Simulation summary

PBE0 predicts that o-silicon phosphide has a calculated bandgap energy of 3.07 eV. Measurements on it find a band gap of 1.71 eV.
vdW-DF3-opt2 gives copper iron sulfide (CuFeS<sub>2</sub>) (I-42d, no. 122) a calculated bandgap energy of 0.00 eV. In the lab, it shows a band gap of 0.53 eV.